First-principles data

Task: estimate the PBE result for K2Ca2AsSb (P4mm, #99).
Answer: cell volume per atom 36.7 Å³/atom

Task: estimate the PBEsol result for LuMn6Sn4Ge2 (P6/mmm, #191).
Answer: net spin moment 0.94 μB per atom

Q: What does PBE give for Heusler Co2MnSi?
A: The cell volume per atom is 11.1 Å³/atom.
Experimentally, it has a volume of 11.09 Å³/atom (diffraction).

Task: estimate the PBEsol result for NiPt (Pm-3m, #221).
Answer: ΔHf -0.01 eV/atom
Experimentally, NiPt (P4/mmm) has a formation enthalpy of -19 kJ/mol (298 K, calorimetry).

Q: What does PET-MAD-S 1.6 (machine-learned potential) give for SnGeO4 (I41md)?
A: The cell volume per atom is 10.7 Å³/atom.

Q: What does PBEsol give for Pd2Si (P63/mmc, #194) (pressure: 6 GPa)?
A: The D(E) averaged from about 0.2 eV below to about 0.2 eV above EF is 0.438 states/eV per atom.

Q: What does rev-vdW-DF2 give for BSb (P63/mmc, #194)?
A: The minimum optical phonon frequency ω_min at the Γ point (imaginary modes negative) is -132.6 cm⁻¹.

Task: estimate the PBEsol result for HfNbCrN3 (P3m1, #156).
Answer: a 3.092 Å, c 7.320 Å, density ρ 10.01 g cm⁻³, average nearest-neighbor distance 2.137 Å, shortest N–neighbor distance in the first coordination shell 2.055 Å and longest N–neighbour distance in the first coordination sphere 2.216 Å

Q: What does SCAN give for WMoSe4 (P-6m2, #187)?
A: The reciprocal of the direction-averaged inverse hole effective mass is 0.908 m_e.

Task: estimate the MACE-MPA-0 (machine-learned potential) result for NiSnC (F-43m).
Answer: cell volume per atom 14.2 Å³/atom

Q: What does PBEsol give for Ta2Nb3As5 (C2/m)?
A: The D(E) averaged from about 0.2 eV below to about 0.2 eV above EF is 0.590 states/eV per atom.

Q: What does GFN1-xTB (tight binding) give for ScGa3N4 (Pm-3m, #221)?
A: The cell volume per atom is 9.7 Å³/atom.

Task: estimate the WC result for rocksalt PbSe (Fm-3m, #225) (-1% uniaxial strain parallel to [111]).
Answer: cell volume per atom 28.2 Å³/atom
When unstrained PbSe (Fm-3m) is measured, the volume is 28.45 Å³/atom (120 K, diffraction).

Q: What does PBE give for TaNbP2 (Imm2, #44) ((100)-plane biaxial strain: +1%)?
A: The theoretical band gap is 0.00 eV.

Q: What does PBE give for InAlO3 (R-3c, #167)?
A: The a is 5.226 Å, the c is 13.03 Å, the density ρ is 6.136 g cm⁻³ and the average nearest-neighbor distance is 1.963 Å.

Task: estimate the PBE+D3(BJ) result for Sn4S5Se3 (Cm, #8) (+1.5% uniaxial strain parallel to [010]).
Answer: effective mass of electrons 0.34 m_e

Task: estimate the PBE result for wurtzite SiC ((0001)-plane biaxial strain: +2%) (remark: without LO-TO splitting).
Answer: maximum zone-center phonon frequency (no LO-TO splitting) 802 cm⁻¹
Measurements on unstrained SiC (3C (zinc blende), F-43m) find a highest zone-centre phonon of 797.5 cm⁻¹ (292 K, FTIR reflectance).

Task: estimate the PBE result for PtNiGeSi (Pmn21, #31).
Answer: density of states at the Fermi level 0.337 states/eV per atom

Q: What does PBE+D3(BJ) give for Cd2SSe (R3m)?
A: The ΔHf is -0.62 eV/atom.

Task: estimate the mBJ result for Sn2SSe3 (P3m1, #156) ((0001)-plane biaxial strain: -2.25%).
Answer: theoretical direct band gap 1.383 eV

Q: What does r2SCAN give for a 2D sheet of HfZrSe3Te (strained +0.5% along both in-plane axes)?
A: The conduction band minimum below the vacuum level is 4.97 eV.

Q: What does SevenNet-l3i5 (machine-learned potential) give for Li2ZrMoO4 (P-6m2)?
A: The cell volume per atom is 10.6 Å³/atom.

Task: estimate the r2SCAN result for YRu2Si2 (I4/mmm, #139).
Answer: D(E) averaged from about 0.2 eV below to about 0.2 eV above EF 0.463 states/eV per atom

Q: What does MACE-MPA-0+D3(BJ) (machine-learned potential) give for YSc2N3 (C2/m, #12) ((001)-plane biaxial strain: +1.5%)?
A: The cell volume per atom is 12.6 Å³/atom.

Q: What does PET-MAD-S 1.6 (machine-learned potential) give for MgSnSiO5 (Amm2) (+1.6% uniaxial strain along [001])?
A: The cell volume per atom is 11.2 Å³/atom.

Q: What does PET-MAD-S 1.6 (machine-learned potential) give for MgCdSe2 (R-3m, #166)?
A: The VRH shear modulus G is 36.12 GPa, the polycrystalline Young's modulus (Hill) is 91.35 GPa, the elastic constant C11 is 114.7 GPa, the elastic constant C12 is 37.94 GPa, the elastic constant C13 is 40.51 GPa and the elastic constant C33 is 114.2 GPa.

Q: What does SevenNet-0 (machine-learned potential) give for CSi3 (R3m)?
A: The cell volume per atom is 14.5 Å³/atom.

Task: estimate the r²SCAN0 result for CdZn3O4 (R3m).
Answer: theoretical direct band gap 2.492 eV
Experiment gives CdZn3O4 (alloy, P63mc) a band gap of 2.46 eV (film, near-band-edge luminescence).

Q: What does PBE+D3(BJ) give for GaAlAsSb (P3m1) (+1% biaxial strain in the (0001) plane)?
A: The total energy per atom referenced to zero strain is 2.118 meV atom⁻¹ and the mean in-plane normal stress in the tension-positive convention is 1.353 GPa.

Task: estimate the optB88-vdW result for PbSnI4 (R-3m, #166) ((0001)-plane biaxial strain: +0.5%).
Answer: reciprocal of the direction-averaged inverse hole effective mass 0.860 m_e, total energy per atom referenced to zero strain 0.176 meV atom⁻¹ and mean in-plane normal stress in the tension-positive convention 0.130 GPa

Q: What does PBE give for HfTiNb2Si8 (Imm2, #44)?
A: The D(E) averaged from about 0.4 eV below to about 0.4 eV above EF is 0.403 states/eV per atom.

Q: What does r2SCAN give for Co2PtAl4 (Cm, #8)?
A: The cell volume per atom is 13.1 Å³/atom.